First-principles data

Measurements on KSb (P21/c) find a = 7.156, b = 6.917, c = 13.355 Å (diffraction, on the paper's own axes) and a density of 3.52 g/cm³ (X-ray). Calculations on KSb [P21/c] with r2SCAN yield an a-axis length of 7.230 Å, a b-axis lattice constant of 6.997 Å, a lattice constant c of 13.48 Å, a ρ_calc of 3.455 g/cm^3, a mean NN distance of 3.214 Å and a conventional-cell β of 115.0 deg.
Calculations on FeTa2TeS5 [Cm] with LDA yield a density of states N(E) averaged over approximately EF ± 0.2 eV of 0.501 states/eV per atom, an electron spin polarization in an energy window around EF of -67.05 % and a largest single-site spin moment (m_max) of 2.160 μ_B.
With PBEsol+DMFT, we obtain for MnCo5Ga6 [Cmmm] a largest persistent d-electron local moment in the paramagnet of 1.419 μ_B, a highest instantaneous on-site magnetic moment of the d electrons of 2.307 μ_B and a mass enhancement factor of 2.032.
Calculations on Pb4Po3Te [Pm-3m] with optB88-vdW yield a formation energy per atom of -0.3 eV per atom.
With PBEsol+SOC, we obtain for Mn5Fe4Pd [P4/mmm] a net spin moment of 1.7 Bohr magnetons per atom.
Calculations on BaKBiTe3 [P21/m] with r2SCAN yield a K-site bond length averaged over the 6 nearest neighbours of 3.577 Å.
Calculations on hcp Ta [P63/mmc] with AM05 (remark: doubtful: it includes the strain energy of another functional's geometry) yield an E − E(Pm-3n) of 255.4 meV per atom.
Calculations on Ca2Cu2PAs [P-6m2] with r2SCAN yield a volume per atom of 19 A^3/atom.
When ZnV2O6 (C2) is measured, the optical gap is 2.09 eV (from a Tauc plot for an indirect gap, at an unstated temperature, by diffuse reflectance, on a powder). With LDA, we obtain for ZnV2O6 (zinc metavanadate) [C2] (remark: doubtful: the cell's symmetry or starting geometry may have kept it from a lower structure) a calculated bandgap energy of 2.5 eV.
Calculations on ScV2 [P6/mmm] (+3% equibiaxial strain in (0001)) with PBEsol yield a lowest optical phonon frequency at Γ (imaginary shown as negative) of 86.68 cm⁻¹.
Calculations on Rb2LaYO4 [P2/m] with PBEsol yield a CBM effective mass of 0.63 m_e.
Calculations on Zr2GaB [R-3m] with MS0 yield a density of states N(E) averaged over approximately EF ± 0.2 eV of 0.441 states/eV per atom and a Fermi velocity averaged over the Fermi surface of 4.941 10⁵ m/s.
Calculations on PbCdSe2 [P63mc] (uniaxial strain ∥ [11-20]: -1.5%) with r2SCAN yield a calculated bandgap energy of 1.4 eV.
Calculations on Sc2LiGa2 [P4/mbm] with r2SCAN yield a formation energy per atom of -0.5 eV per atom.
With PBEsol, we obtain for Ru2CuNiAl4 [P4mm] a density of states N(E) averaged over approximately EF ± 0.2 eV of 0.555 states/eV per atom, a Voigt–Reuss–Hill shear modulus of 79.12 GPa, a VRH Young's modulus of 206.8 GPa, an elastic stiffness constant C11 of 262.6 GPa, an elastic stiffness constant C12 of 117.8 GPa and an elastic stiffness constant C13 of 158.4 GPa.
Calculations on SrCa2Ga4O9 [R32] (lattice fixed to that of SrCa2In4O9) with evGW0@r2SCAN yield a calculated bandgap energy of 2.7 eV.